Experiment gives H4NBr (P4/nmm) a volume of 11.70 Å³/atom (diffraction). We ran rev-vdW-DF2 on gamma-H4NBr and found that its mean atomic volume is 11.0 Å³ per atom.